Relaxed structures from a DFT study of Ni on Ti's site in PbTiO3 (P4mm)

They can include metastable forms and reference structures, such as a clean host or a free molecule. Learned potentials proposed many of the starting structures, and made any amorphous part.

A periodic cell (NiO36Pb12Ti11, charge +4), relaxed in DD-RSH-CAM with forces of up to 0.12 eV/Å left:
60
Lattice="7.6846 -3.8423 4.4826 3.8423 7.6846 -4.4826 -3.8423 7.6846 4.4826" pbc="T T T"
Pb 3.827 7.689 -4.302
O 3.903 5.704 -2.964
Ti 5.675 5.742 -2.263
O 2.301 2.246 -0.749
O 2.342 5.335 -0.706
O 2.251 9.9 -0.706
O 5.395 5.403 -0.595
Pb 0.09 11.524 -0.055
Pb 0.1 3.795 -0.037
Pb -0.052 7.673 0.122
Pb 7.693 3.831 0.233
Pb 3.799 7.737 0.176
Pb 7.694 7.68 0.205
Pb 3.83 11.535 0.314
Pb 3.818 3.802 0.395
O 0.081 1.956 1.545
O 0.064 5.698 1.483
O 0.048 9.645 1.48
O 1.972 11.528 1.532
O 1.913 3.756 1.561
O 5.673 3.807 1.701
O 3.765 5.629 1.732
O 5.67 7.674 1.739
O 3.8 9.677 1.687
O 5.664 0.007 1.765
O 7.683 1.892 1.813
O 3.713 2.005 1.781
O 9.717 3.821 1.767
O 7.68 5.751 1.758
O 1.86 0.056 1.912
O 1.902 7.689 1.879
Ni 1.823 1.998 2.046
Ti 9.725 1.82 2.098
Ti 9.702 5.803 2.094
Ti 5.776 1.898 2.248
Ti 1.824 5.761 2.197
Ti 5.745 5.761 2.195
Ti 5.754 9.583 2.218
Ti 1.803 9.66 2.174
O 1.47 2.362 3.746
O -1.474 5.35 3.725
O 5.753 -2.01 3.885
O 5.744 1.955 3.947
O 1.566 5.471 3.878
O 5.733 5.712 3.893
O 5.73 9.653 3.913
O 1.466 9.989 3.857
Pb 3.787 3.802 4.641
Pb 3.847 7.671 4.71
Pb -0.11 7.72 4.757
O 5.764 -0.027 5.984
O 5.766 7.675 5.98
O 1.829 3.817 6.109
O 3.839 1.889 6.24
O 5.878 3.825 6.229
O -0.063 5.682 6.219
O 3.833 5.767 6.221
Ti 5.875 1.837 6.527
Ti 5.848 5.793 6.538
Ti 1.906 5.759 6.669

A periodic cell (NiO36Pb12Ti11, charge +4, net moment 4 μB), relaxed in DD-RSH-CAM with forces of up to 0.12 eV/Å left:
60
Lattice="7.6846 -3.8423 4.4826 3.8423 7.6846 -4.4826 -3.8423 7.6846 4.4826" pbc="T T T"
Pb 3.812 7.69 -4.349
O 3.871 5.705 -2.99
Ti 2.075 9.662 -2.401
Ti 5.629 5.743 -2.287
O 2.252 2.199 -0.741
O 2.332 5.416 -0.727
O 2.353 9.989 -0.722
O 5.317 5.406 -0.596
Pb 0.128 3.802 -0.061
Pb 0.081 11.519 -0.061
Pb -0.058 7.655 0.11
Pb 7.704 3.857 0.236
Pb 7.702 7.662 0.226
Pb 3.75 7.635 0.296
Pb 3.875 3.859 0.386
Pb 3.782 11.568 0.396
O 0.045 1.943 1.465
O 1.998 3.85 1.503
O 0.051 5.706 1.503
O 0.043 9.623 1.486
O 1.916 11.531 1.551
O 3.802 1.994 1.666
O 5.692 3.844 1.712
O 3.792 5.694 1.745
O 3.775 9.725 1.713
O 1.895 -0.049 1.818
O 5.674 -0.018 1.752
O 7.671 1.9 1.766
O 9.693 3.837 1.761
O 7.68 5.784 1.773
O 5.661 7.689 1.772
O 1.914 7.675 1.886
Ni 1.894 1.928 2.021
Ti 9.706 1.854 2.075
Ti 5.76 1.896 2.213
Ti 1.808 5.697 2.202
Ti 5.769 5.767 2.229
Ti 5.745 9.596 2.23
Ti 1.797 9.653 2.179
O 1.521 2.314 3.832
O -1.514 5.366 3.752
O 5.739 -1.974 3.902
O 5.727 1.958 3.913
O 1.476 5.348 3.872
O 5.74 5.698 3.933
O 5.703 9.636 3.93
O 1.473 10.006 3.855
Pb 3.872 3.825 4.732
Pb -0.076 7.681 4.714
Pb 3.861 7.686 4.698
O 5.769 -0.006 5.982
O 5.753 7.672 5.995
O 1.829 3.826 6.152
O 5.84 3.816 6.18
O -0.073 5.646 6.234
O 3.834 5.743 6.216
O 3.834 1.895 6.264
Ti 5.869 1.818 6.545
Ti 5.851 5.806 6.537
Ti 1.906 5.758 6.685

A periodic cell (NiO36Pb12Ti11, charge +3, net moment 1 μB), relaxed in DD-RSH-CAM with forces of up to 0.16 eV/Å left:
60
Lattice="7.6846 -3.8423 4.4826 3.8423 7.6846 -4.4826 -3.8423 7.6846 4.4826" pbc="T T T"
Pb 3.861 7.699 -4.288
O 3.895 5.631 -3.028
Ti 5.643 5.691 -2.325
O 2.35 2.342 -0.753
O 2.341 5.309 -0.802
O 2.085 9.634 -0.711
O 5.311 5.294 -0.637
Pb 0.14 11.485 -0.133
Pb -0.063 7.686 0.087
Pb 3.829 7.914 0.11
Pb 3.84 3.815 0.233
Pb 7.7 3.801 0.169
Pb 7.706 7.693 0.218
Pb 3.966 11.562 0.444
O 2.023 11.474 1.419
O -0.045 1.969 1.504
O 0.041 9.633 1.473
O 3.861 2.095 1.644
O 0.04 5.717 1.573
O 5.663 0.011 1.729
O 7.697 1.86 1.702
O 5.791 3.834 1.675
O 9.697 3.78 1.682
O 1.952 3.951 1.666
O 3.697 5.504 1.746
O 7.662 5.769 1.665
O 5.656 7.642 1.723
O 1.887 -0.146 1.913
O 1.898 7.697 1.872
O 3.778 9.633 1.883
Ti 9.712 1.789 2.013
Ti 9.681 5.748 2.06
Ti 5.762 1.938 2.175
Ni 1.832 1.986 2.216
Ti 5.782 5.718 2.151
Ti 1.842 9.631 2.152
Ti 5.75 9.574 2.229
Ti 1.801 5.835 2.263
O -1.623 5.517 3.788
O 1.534 9.993 3.822
O 5.758 -1.852 3.908
O 5.747 1.955 3.887
O 5.776 5.655 3.854
O 5.754 9.566 3.931
O 1.597 5.556 3.975
O 1.288 2.349 4.115
Pb 7.645 -0.036 4.478
Pb 3.84 3.826 4.724
Pb 3.848 7.686 4.653
Pb -0.099 7.723 4.783
O 5.773 7.637 5.914
O 5.73 0.009 6.045
O 3.821 1.888 6.237
O 5.834 3.854 6.207
O -0.038 5.626 6.221
O 3.859 5.797 6.249
O 1.899 3.855 6.318
Ti 5.883 5.838 6.53
Ti 5.844 1.878 6.588
Ti 1.956 5.799 6.687

A periodic cell (NiO36Pb12Ti11, charge +2), relaxed in DD-RSH-CAM with forces of up to 0.11 eV/Å left:
60
Lattice="7.6846 -3.8423 4.4826 3.8423 7.6846 -4.4826 -3.8423 7.6846 4.4826" pbc="T T T"
Pb 3.878 7.742 -4.226
O 3.851 5.765 -2.755
Ti 5.78 5.77 -2.312
O 1.897 1.885 -0.653
O 1.919 5.783 -0.612
O 5.804 5.764 -0.616
O 1.906 9.594 -0.564
Pb 3.834 3.82 -0.023
Pb 3.81 7.656 0.126
Pb 3.894 11.487 0.11
Pb 0 3.76 0.21
Pb 7.701 3.85 0.157
Pb -0.005 7.637 0.165
Pb 7.625 7.695 0.153
Pb 0.045 11.582 0.209
O 3.785 1.945 1.545
O 5.715 3.825 1.543
O 3.836 5.733 1.516
O 1.956 3.782 1.55
O 5.737 0.008 1.741
O 9.625 3.866 1.746
O 1.963 7.634 1.71
O -0.035 9.542 1.687
O 3.863 9.622 1.689
O 1.89 11.519 1.706
O 1.982 0.097 1.778
O 0.099 1.984 1.788
O 7.636 1.953 1.766
O -0.002 5.733 1.751
O 7.638 5.714 1.808
O 5.739 7.653 1.778
Ni 2.01 2.007 1.982
Ti 5.689 1.988 2.128
Ti 1.991 5.686 2.105
Ti 5.681 5.66 2.123
Ti 1.926 9.58 2.136
Ti 9.571 1.937 2.167
Ti 9.562 5.755 2.221
Ti 5.723 9.545 2.219
O 2.344 2.323 3.694
O 5.441 2.22 3.82
O 5.347 5.345 3.812
O 2.23 5.467 3.796
O 1.923 9.57 3.838
O 5.76 -1.945 3.868
O -1.967 5.747 3.874
O 5.741 9.614 3.917
Pb -0.058 7.71 4.662
Pb 3.798 7.691 4.657
Pb 3.819 3.814 4.797
O 3.797 1.95 6.098
O 1.984 3.809 6.079
O 5.654 3.802 6.112
O 3.811 5.682 6.104
O 5.708 -0.008 6.194
O 0.013 5.715 6.165
O 5.723 7.665 6.19
Ti 1.885 5.789 6.649
Ti 5.761 5.767 6.611
Ti 5.776 1.874 6.656

A periodic cell (NiO36Pb12Ti11, charge +1, net moment 3 μB), relaxed in DD-RSH-CAM with forces of up to 0.20 eV/Å left:
60
Lattice="7.6846 -3.8423 4.4826 3.8423 7.6846 -4.4826 -3.8423 7.6846 4.4826" pbc="T T T"
Pb 3.905 7.755 -4.23
O 3.819 5.708 -2.88
Ti 5.723 5.716 -2.366
O 1.944 1.923 -0.741
O 2.031 5.75 -0.698
O 5.623 5.608 -0.637
O 1.909 9.565 -0.609
Pb 7.674 3.852 0.136
Pb -0.011 7.639 0.09
Pb 3.802 7.619 0.117
Pb 0.034 11.539 0.073
Pb 3.914 11.488 0.133
Pb 0.048 3.758 0.168
Pb 7.658 7.733 0.184
Pb 3.876 3.86 0.305
O 3.945 1.966 1.491
O 1.982 3.954 1.487
O 3.864 5.758 1.602
O 1.958 7.656 1.641
O -0.037 9.52 1.603
O 1.879 11.485 1.59
O 1.938 -0.098 1.717
O 5.75 -0.019 1.735
O 7.646 1.923 1.721
O -0.067 1.97 1.702
O 5.731 3.849 1.658
O 9.596 3.828 1.69
O 7.648 5.749 1.713
O -0.011 5.775 1.716
O 5.744 7.681 1.743
O 3.847 9.604 1.681
Ti 9.602 1.907 2.077
Ni 2.011 2.009 2.137
Ti 1.92 5.759 2.133
Ti 1.906 9.607 2.071
Ti 5.76 1.918 2.167
Ti 9.605 5.741 2.157
Ti 5.773 5.756 2.176
Ti 5.692 9.555 2.249
O 2.023 5.6 3.836
O 1.879 9.661 3.775
O 5.708 -1.875 3.901
O 5.589 2.003 3.871
O -1.887 5.714 3.875
O 5.662 5.652 3.876
O 2.441 2.454 4.039
O 5.65 9.545 3.953
Pb 3.769 7.673 4.609
Pb -0.083 7.725 4.663
Pb 3.719 3.732 4.996
O 5.629 3.791 6.022
O 3.784 5.631 6.04
O 5.685 7.641 6.111
O 5.688 0.009 6.185
O -0.012 5.676 6.208
O 3.813 1.916 6.311
O 1.915 3.828 6.311
Ti 5.79 5.791 6.518
Ti 5.786 1.845 6.658
Ti 1.827 5.781 6.684

A periodic cell (NiO36Pb12Ti11), relaxed in DD-RSH-CAM with forces of up to 0.13 eV/Å left:
60
Lattice="7.6846 -3.8423 4.4826 3.8423 7.6846 -4.4826 -3.8423 7.6846 4.4826" pbc="T T T"
Pb 3.857 7.694 -4.292
O 3.843 5.762 -2.777
Ti 5.769 5.757 -2.323
O 1.911 1.898 -0.631
O 1.922 5.739 -0.616
O 5.781 5.772 -0.621
O 1.934 9.61 -0.623
Pb 3.862 7.705 0.113
Pb 7.638 7.705 0.111
Pb 3.865 11.483 0.106
Pb 0.009 3.814 0.177
Pb 3.81 3.815 0.168
Pb 7.676 3.838 0.185
Pb -0.011 7.675 0.171
Pb -0.006 11.517 0.18
O 5.739 -0.004 1.701
O 1.914 0.059 1.704
O 0.062 1.913 1.702
O 3.767 1.912 1.696
O 7.661 1.911 1.721
O 1.916 3.763 1.688
O 5.744 3.828 1.699
O 9.604 3.841 1.709
O -0.001 5.742 1.683
O 3.831 5.742 1.681
O 7.684 5.751 1.704
O 1.916 7.668 1.696
O 5.749 7.69 1.668
O -0.005 9.592 1.686
O 3.846 9.595 1.669
O 1.913 11.525 1.709
Ni 1.917 1.916 1.953
Ti 1.923 5.754 2.141
Ti 5.752 5.757 2.145
Ti 5.737 1.913 2.161
Ti 9.6 1.91 2.16
Ti 9.603 5.765 2.156
Ti 1.914 9.598 2.153
Ti 5.751 9.596 2.182
O 1.932 1.931 3.699
O 1.927 5.734 3.844
O -1.932 5.766 3.848
O 5.754 5.771 3.846
O 5.756 -1.948 3.857
O 5.724 1.917 3.863
O 1.919 9.594 3.857
O 5.75 9.593 3.884
Pb 3.779 3.784 4.575
Pb -0.035 7.689 4.657
Pb 3.825 7.671 4.661
O 5.764 -0.013 6.176
O 3.817 1.908 6.154
O 1.906 3.819 6.151
O 5.758 3.83 6.167
O -0.013 5.763 6.173
O 3.826 5.757 6.177
O 5.755 7.676 6.176
Ti 5.752 1.911 6.625
Ti 5.738 5.738 6.624
Ti 1.908 5.75 6.635

A periodic cell (NiO36Pb12Ti11, charge -1, net moment 3 μB), relaxed in DD-RSH-CAM with forces of up to 0.17 eV/Å left:
60
Lattice="7.6846 -3.8423 4.4826 3.8423 7.6846 -4.4826 -3.8423 7.6846 4.4826" pbc="T T T"
Pb 3.871 7.718 -4.285
O 3.824 5.731 -2.804
Ti 5.759 5.766 -2.341
O 1.925 1.915 -0.649
O 1.934 5.812 -0.646
O 5.767 5.775 -0.625
O 1.925 9.602 -0.618
Pb 7.681 3.842 0.146
Pb 0 7.671 0.13
Pb 7.675 7.684 0.139
Pb -0.003 11.543 0.144
Pb 3.855 11.533 0.13
Pb 0.028 3.808 0.203
Pb 3.817 3.803 0.195
Pb 3.849 7.663 0.176
O 1.921 -0.101 1.646
O 1.943 7.696 1.626
O 1.917 11.516 1.644
O 5.789 -0.017 1.699
O -0.094 1.922 1.652
O 3.943 1.916 1.652
O 7.685 1.913 1.666
O 9.576 3.831 1.676
O 1.929 3.943 1.651
O 5.783 3.857 1.693
O -0.01 5.8 1.69
O 3.862 5.808 1.661
O 7.677 5.77 1.67
O 5.775 7.684 1.699
O -0.008 9.593 1.669
O 3.846 9.606 1.676
Ni 1.923 1.92 2.059
Ti 9.603 1.927 2.133
Ti 1.92 5.759 2.138
Ti 5.772 5.76 2.142
Ti 9.611 5.763 2.146
Ti 1.924 9.611 2.112
Ti 5.765 9.609 2.134
Ti 5.761 1.921 2.162
O 5.748 -1.924 3.842
O -1.924 5.738 3.831
O 1.95 9.598 3.812
O 5.754 9.596 3.845
O 5.764 1.936 3.878
O 5.753 5.744 3.854
O 1.945 5.757 3.854
O 1.923 1.915 4.017
Pb 3.827 7.697 4.627
Pb 3.843 3.855 4.667
Pb -0.032 7.716 4.684
O 5.736 3.849 6.135
O 3.844 5.733 6.138
O 5.743 0.014 6.166
O 3.839 1.927 6.173
O 1.925 3.842 6.174
O 0.012 5.731 6.165
O 5.744 7.674 6.163
Ti 5.761 1.915 6.612
Ti 1.912 5.763 6.622
Ti 5.767 5.766 6.604

A periodic cell (NiO36Pb12Ti11, charge -2, net moment 2 μB), relaxed in DD-RSH-CAM:
60
Lattice="7.6846 -3.8423 4.4826 3.8423 7.6846 -4.4826 -3.8423 7.6846 4.4826" pbc="T T T"
Pb 3.873 7.719 -4.272
O 3.826 5.731 -2.807
Ti 5.779 5.743 -2.345
O 1.914 1.913 -0.678
O 1.903 5.751 -0.658
O 5.779 5.769 -0.629
O 1.932 9.612 -0.629
Pb 7.692 3.853 0.146
Pb 3.949 7.787 0.088
Pb 7.595 7.78 0.094
Pb 0.003 11.541 0.138
Pb 3.925 11.45 0.098
Pb 0.032 3.806 0.222
Pb 3.795 3.817 0.221
Pb 0.004 7.676 0.15
O 7.688 1.906 1.644
O -0.012 9.607 1.65
O 1.915 -0.1 1.676
O 5.785 -0.008 1.687
O -0.097 1.915 1.676
O 3.935 1.919 1.686
O 5.793 3.845 1.691
O 9.574 3.828 1.676
O 1.921 3.941 1.679
O 0 5.792 1.683
O 3.865 5.778 1.7
O 7.676 5.76 1.664
O 1.913 7.701 1.658
O 5.774 7.667 1.684
O 3.822 9.604 1.676
O 1.911 11.511 1.657
Ti 5.765 1.918 2.149
Ti 9.599 1.913 2.125
Ti 1.944 5.785 2.141
Ti 5.772 5.756 2.145
Ti 9.591 5.785 2.134
Ti 1.904 9.605 2.122
Ti 5.767 9.611 2.059
Ni 1.917 1.919 2.18
O 5.768 -1.932 3.848
O -1.916 5.767 3.846
O 1.926 9.603 3.827
O 5.755 9.595 3.779
O 5.756 1.926 3.866
O 1.939 5.76 3.859
O 5.789 5.774 3.852
O 1.93 1.914 4.175
Pb 3.735 3.736 4.564
Pb 3.837 7.678 4.617
Pb -0.049 7.71 4.7
O 5.768 3.842 6.15
O 3.837 5.762 6.149
O 5.75 7.677 6.122
O 5.75 0.02 6.185
O 3.864 1.931 6.168
O 1.926 3.862 6.164
O 0.016 5.74 6.178
Ti 5.777 1.927 6.625
Ti 5.738 5.742 6.576
Ti 1.926 5.772 6.628

A periodic cell (NiO36Pb12Ti11, charge -3, net moment 1 μB), relaxed in DD-RSH-CAM with forces of up to 0.11 eV/Å left:
60
Lattice="7.6846 -3.8423 4.4826 3.8423 7.6846 -4.4826 -3.8423 7.6846 4.4826" pbc="T T T"
Pb 3.861 7.703 -4.373
O 3.811 5.731 -2.858
Ti 5.759 5.724 -2.379
O 1.941 1.948 -0.725
O 1.886 5.769 -0.723
O 5.734 5.775 -0.663
O 1.928 9.546 -0.665
Pb 3.879 7.667 0.049
Pb 7.66 3.837 0.102
Pb -0.009 11.533 0.092
Pb 3.922 11.501 0.13
Pb 0.103 3.77 0.233
Pb 0 7.646 0.167
Pb 7.685 7.719 0.15
Pb 3.721 3.749 0.31
O 1.874 -0.133 1.564
O -0.134 1.876 1.571
O 7.689 1.898 1.592
O 9.555 3.817 1.613
O 7.678 5.779 1.626
O 5.77 7.653 1.646
O -0.001 9.63 1.621
O 3.807 9.584 1.638
O 1.916 11.514 1.633
O 5.804 -0.002 1.694
O 4.024 1.926 1.668
O 5.844 3.86 1.728
O 1.891 4.028 1.663
O -0.013 5.79 1.713
O 1.854 7.691 1.742
O 3.869 5.733 1.861
Ti 5.759 9.601 2.015
Ti 9.595 1.909 2.064
Ti 9.575 5.751 2.1
Ti 1.911 9.598 2.109
Ti 5.795 1.916 2.17
Ti 1.922 5.788 2.223
Ti 5.762 5.754 2.172
Ni 1.474 1.462 2.686
O 5.736 -1.897 3.845
O -1.912 5.749 3.85
O 1.96 9.638 3.811
O 5.725 9.564 3.759
O 5.769 1.927 3.901
O 5.857 5.804 3.881
O 1.891 5.71 3.953
O 2.054 2.11 4.35
Pb 3.717 3.713 4.522
Pb 3.826 7.679 4.599
Pb -0.086 7.79 4.724
O 5.747 7.681 6.067
O 5.75 0.002 6.178
O 3.884 1.921 6.211
O 5.794 3.847 6.171
O 1.903 3.885 6.235
O -0.003 5.762 6.184
O 3.842 5.774 6.163
Ti 5.744 5.749 6.532
Ti 5.783 1.927 6.628
Ti 1.925 5.784 6.618

A periodic cell (NiO36Pb12Ti11, charge -4), relaxed in DD-RSH-CAM with forces of up to 0.15 eV/Å left:
60
Lattice="7.6846 -3.8423 4.4826 3.8423 7.6846 -4.4826 -3.8423 7.6846 4.4826" pbc="T T T"
Pb 3.866 7.783 -4.301
O 3.819 5.726 -2.805
Ti 5.781 5.689 -2.368
O 1.916 1.946 -0.739
O 1.846 5.755 -0.703
O 5.785 5.663 -0.639
O 1.972 9.554 -0.587
Pb 3.954 7.676 -0.001
Pb 7.577 7.708 -0.012
Pb 7.668 3.865 0.127
Pb -0.012 11.569 0.1
Pb 0.006 7.646 0.174
Pb 0.067 3.75 0.291
Pb 3.706 3.755 0.3
O 1.891 -0.143 1.569
O -0.216 1.892 1.592
O 4.038 1.928 1.61
O 7.685 1.899 1.595
O 1.877 4.064 1.646
O 5.779 7.651 1.608
O -0.013 9.642 1.61
O 3.809 9.587 1.639
O 1.902 11.524 1.619
O 5.799 0 1.676
O 9.557 3.804 1.661
O 5.818 3.861 1.731
O 7.668 5.72 1.704
O -0.034 5.821 1.719
O 3.863 5.751 1.845
O 1.828 7.703 1.754
Ti 5.76 9.622 2.002
Ti 5.796 1.918 2.149
Ti 9.591 1.921 2.089
Ti 1.921 9.605 2.082
Ti 1.925 5.814 2.208
Ti 5.767 5.759 2.173
Ti 9.559 5.79 2.164
Ni 1.894 1.11 2.921
O 5.742 9.552 3.74
O 5.756 -1.934 3.813
O -1.975 5.82 3.848
O 1.962 9.657 3.785
O 5.736 1.928 3.879
O 1.889 5.718 3.942
O 5.822 5.825 3.883
O 1.914 2.235 4.32
Pb 0.128 3.726 4.473
Pb 3.721 3.729 4.51
Pb 3.828 7.693 4.589
Pb -0.081 7.773 4.7
O 3.861 1.939 6.133
O 5.775 3.865 6.132
O 3.841 5.786 6.119
O 5.739 7.69 6.056
O 1.911 3.887 6.226
O -0.003 5.787 6.208
O 5.784 0.023 6.328
Ti 5.736 5.751 6.516
Ti 5.748 1.925 6.63
Ti 1.918 5.771 6.594

A periodic cell (NiO36Pb12Ti11, charge -4), relaxed in DD-RSH-CAM with forces of up to 0.10 eV/Å left:
60
Lattice="7.6846 -3.8423 4.4826 3.8423 7.6846 -4.4826 -3.8423 7.6846 4.4826" pbc="T T T"
Pb 3.859 7.761 -4.316
O 3.806 5.717 -2.821
Ti 5.782 5.682 -2.399
O 1.923 1.956 -0.732
O 5.78 5.693 -0.668
O 1.861 5.756 -0.701
O 1.957 9.541 -0.593
Pb 3.97 7.686 -0.007
Pb 7.573 7.711 0.008
Pb 7.667 3.859 0.123
Pb -0.021 11.557 0.097
Pb 0.001 7.644 0.173
Pb 0.079 3.739 0.3
Pb 3.707 3.744 0.297
O 1.887 -0.193 1.474
O -0.187 1.872 1.619
O 4.004 1.913 1.631
O 7.675 1.898 1.6
O 5.777 7.66 1.628
O -0.016 9.636 1.612
O 3.809 9.587 1.646
O 1.896 11.515 1.611
O 5.796 0.006 1.674
O 9.546 3.804 1.657
O 5.81 3.858 1.73
O 1.891 4.056 1.651
O 7.667 5.739 1.685
O -0.026 5.814 1.718
O 1.833 7.701 1.744
O 3.868 5.769 1.817
Ti 5.759 9.632 2.021
Ti 9.591 1.921 2.087
Ti 1.921 9.606 2.078
Ti 5.78 1.914 2.153
Ti 1.935 5.814 2.198
Ti 5.764 5.757 2.171
Ti 9.567 5.781 2.158
Ni 1.899 1.185 2.829
O 5.73 -1.887 3.841
O -1.968 5.784 3.845
O 5.726 9.562 3.763
O 1.96 9.66 3.784
O 5.737 1.919 3.879
O 1.905 5.716 3.932
O 5.822 5.817 3.88
O 1.932 2.289 4.383
Pb 0.142 3.734 4.479
Pb 3.728 3.739 4.527
Pb 3.825 7.694 4.595
Pb -0.08 7.751 4.681
O 3.838 5.791 6.141
O 5.736 7.687 6.059
O 3.863 1.935 6.162
O 5.778 3.861 6.156
O 0.005 5.779 6.195
O 5.78 0.01 6.311
O 1.916 3.903 6.29
Ti 5.734 5.75 6.521
Ti 5.755 1.908 6.63
Ti 1.91 5.782 6.619

A periodic cell (NiO36Pb12Ti11, charge -4), relaxed in DD-RSH-CAM with forces of up to 0.18 eV/Å left:
60
Lattice="7.6846 -3.8423 4.4826 3.8423 7.6846 -4.4826 -3.8423 7.6846 4.4826" pbc="T T T"
Pb 3.884 7.736 -4.276
O 3.836 5.724 -2.839
Ti 5.777 5.742 -2.343
O 1.938 1.925 -0.791
O 1.898 5.731 -0.744
O 5.765 5.762 -0.621
O 1.955 9.593 -0.626
O 5.775 9.558 0.02
Pb 7.721 3.843 0.121
Pb 0.033 7.65 0.111
Pb 4.017 7.854 0.112
Pb -0.018 11.602 0.08
Pb 0.069 3.765 0.23
Pb 3.759 3.8 0.245
Pb 7.551 7.816 0.155
Pb 3.94 11.449 0.16
O -0.138 1.894 1.643
O 7.677 1.902 1.61
O 9.568 3.831 1.648
O 0.012 5.795 1.645
O -0.009 9.616 1.568
O 1.893 11.528 1.639
O 1.901 -0.14 1.664
O 5.788 0.01 1.662
O 3.969 1.93 1.693
O 5.804 3.83 1.683
O 1.904 3.987 1.663
O 3.854 5.743 1.739
O 7.683 5.728 1.685
O 5.775 7.562 1.746
O 1.882 7.691 1.653
O 3.727 9.604 1.711
Ti 9.606 1.912 2.035
Ni 1.905 1.921 2.072
Ti 5.766 1.913 2.15
Ti 9.591 5.787 2.131
Ti 1.878 9.613 2.104
Ti 5.766 9.613 2.131
Ti 5.767 5.728 2.172
Ti 1.941 5.795 2.157
O 5.774 -1.906 3.843
O -1.863 5.77 3.844
O 1.876 9.614 3.817
O 5.777 1.911 3.872
O 5.785 5.738 3.892
O 1.899 5.771 3.876
O 5.744 9.592 3.984
Pb 3.677 3.679 4.603
Pb 3.856 7.722 4.567
Pb -0.098 7.752 4.726
O 5.804 3.838 6.108
O 3.84 5.79 6.108
O 5.757 7.678 6.051
O 5.778 0.008 6.198
O 3.959 1.933 6.208
O 1.93 3.952 6.186
O 0.007 5.758 6.185
Ti 5.744 5.737 6.473
Ti 5.802 1.926 6.615
Ti 1.934 5.796 6.617

A periodic cell (NiO36Pb12Ti11, charge -3, net moment 3 μB), relaxed in DD-RSH-CAM with forces of up to 0.16 eV/Å left:
60
Lattice="7.6846 -3.8423 4.4826 3.8423 7.6846 -4.4826 -3.8423 7.6846 4.4826" pbc="T T T"
Pb 3.861 7.706 -4.278
O 3.834 5.74 -2.814
Ti 5.779 5.746 -2.344
O 1.931 1.918 -0.681
O 1.902 5.746 -0.692
O 5.775 5.758 -0.63
O 1.921 9.605 -0.631
Pb 7.724 3.83 0.124
Pb 0.009 7.673 0.131
Pb 3.961 7.796 0.115
Pb 7.586 7.786 0.132
Pb 3.936 11.439 0.136
Pb -0.021 11.577 0.113
Pb 0.035 3.795 0.216
Pb 3.788 3.819 0.216
O 7.681 1.907 1.638
O -0.014 9.613 1.631
O 1.909 -0.088 1.676
O 5.785 0.005 1.669
O -0.089 1.907 1.675
O 3.923 1.922 1.685
O 5.787 3.833 1.671
O 9.579 3.833 1.669
O 1.909 3.927 1.675
O 7.687 5.736 1.668
O 0.002 5.781 1.661
O 3.848 5.752 1.699
O 5.771 7.593 1.663
O 1.886 7.688 1.656
O 3.749 9.603 1.658
O 1.893 11.53 1.659
Ti 5.764 1.918 2.141
Ti 9.604 1.915 2.085
Ti 5.773 5.747 2.137
Ti 1.937 5.783 2.139
Ti 9.59 5.781 2.134
Ti 1.898 9.613 2.112
Ti 5.765 9.609 2.137
Ni 1.912 1.915 2.19
O 5.773 -1.929 3.848
O -1.913 5.773 3.847
O 1.921 9.605 3.825
O 5.772 1.925 3.854
O 1.925 5.772 3.851
O 5.79 5.771 3.85
O 5.743 9.583 3.947
O 1.929 1.917 4.189
Pb 3.716 3.722 4.598
Pb 3.868 7.705 4.596
Pb -0.057 7.71 4.709
O 3.934 1.933 6.149
O 1.929 3.934 6.145
O 5.763 7.676 6.119
O 5.771 0.005 6.187
O 5.799 3.852 6.153
O 0.007 5.767 6.182
O 3.854 5.787 6.154
Ti 5.778 1.927 6.619
Ti 5.746 5.745 6.57
Ti 1.932 5.78 6.621

A periodic cell (NiO36Pb12Ti11, net moment 4 μB), relaxed in DD-RSH-CAM with forces of up to 0.14 eV/Å left:
60
Lattice="7.6846 -3.8423 4.4826 3.8423 7.6846 -4.4826 -3.8423 7.6846 4.4826" pbc="T T T"
Pb 3.856 7.702 -4.335
O 3.844 5.763 -2.804
Ti 5.769 5.776 -2.338
O 1.926 1.914 -0.652
O 1.95 5.789 -0.637
O 5.772 5.783 -0.632
O 1.944 9.602 -0.628
Pb 3.834 3.827 0.145
Pb 0.008 7.676 0.142
Pb 7.662 7.699 0.149
Pb 3.857 11.508 0.142
Pb 0.005 3.822 0.152
Pb 7.685 3.849 0.163
Pb 3.842 7.675 0.194
Pb 0.01 11.543 0.152
O 1.922 0.005 1.645
O 0.006 1.922 1.646
O 3.836 1.915 1.646
O 1.924 3.837 1.643
O 5.761 0.001 1.69
O 7.673 1.928 1.694
O 5.753 3.845 1.689
O 9.608 3.847 1.68
O 0.005 5.766 1.677
O 3.846 5.772 1.665
O 7.689 5.758 1.704
O 1.94 7.678 1.663
O 5.76 7.68 1.714
O 0.001 9.594 1.67
O 3.84 9.605 1.701
O 1.917 11.533 1.684
Ni 1.924 1.922 1.932
Ti 9.61 1.928 2.141
Ti 1.921 5.746 2.139
Ti 9.618 5.766 2.148
Ti 1.921 9.613 2.139
Ti 5.75 1.923 2.152
Ti 5.769 5.757 2.159
Ti 5.762 9.607 2.165
O 1.936 5.742 3.842
O -1.908 5.759 3.841
O 1.922 9.604 3.844
O 5.765 -1.916 3.853
O 1.924 1.917 3.935
O 5.743 1.929 3.858
O 5.739 5.738 3.867
O 5.751 9.601 3.874
Pb -0.016 7.694 4.634
Pb 3.832 7.696 4.633
Pb 3.838 3.843 4.671
O 5.746 3.839 6.133
O 3.837 5.745 6.139
O 5.77 -0.001 6.167
O 3.839 1.913 6.188
O 1.913 3.841 6.186
O 0.001 5.764 6.17
O 5.76 7.686 6.16
Ti 5.766 1.912 6.622
Ti 1.912 5.768 6.632
Ti 5.766 5.765 6.606
